We ran r2SCAN meta-GGA on V4Cr4Mo (space group No. 8) (remark: doubtful: the reference from which the result counts may be unsound) and found that its ΔH_f is 0.04 eV/atom.
We ran r2SCAN meta-GGA on HfSeTe (space group No. 216) and found that its ΔH_f is -1.24 eV/atom.
When Ag5Al3 (space group No. 12) is calculated with HSE06 hybrid DFT (remark: doubtful: it includes the strain energy of another functional's geometry), the ΔH_f is -0.05 eV/atom.
We ran GGA-PBEsol on In4Al4N2As5P (space group No. 8) and found that its ΔH_f is -0.25 eV/atom.
When Ta2WAu (space group No. 40) is calculated with HSE06 hybrid DFT (remark: doubtful: it includes the strain energy of another functional's geometry), the ΔH_f is 0.11 eV/atom.
We ran MACE-MPA-0 (machine-learned potential) on HfZrPt16 (space group No. 12) and found that its ΔH_f is -0.51 eV/atom.
When chromium gallium carbide (space group No. 166) is calculated with TM (remark: doubtful: it includes the strain energy of another functional's geometry), the ΔH_f is -0.13 eV/atom.
We ran PET-OMat-S (machine-learned potential) on Ni3Pt3Al2 (space group No. 69) and found that its ΔH_f is -0.61 eV/atom.
When CaNi4Si2 (space group No. 140) is calculated with r2SCAN meta-GGA, the ΔH_f is -0.52 eV/atom.
When Ta5Mo2 (space group No. 139) is calculated with GGA-PBEsol, the ΔH_f is -0.11 eV/atom.
We ran rVV10 on Ti2MnSe6 (space group No. 12) and found that its ΔH_f is -0.86 eV/atom.
We ran DFT-LDA on NaTaO3 (space group R3c) and found that its ΔH_f is -3.00 eV/atom. In the lab, NaTaO3 (orthorhombic perovskite, Pnma) shows a formation enthalpy of -1378 kJ/mol, or -2.856 eV/atom (powder, 298 K, oxide melt solution calorimetry with thermochemical cycle).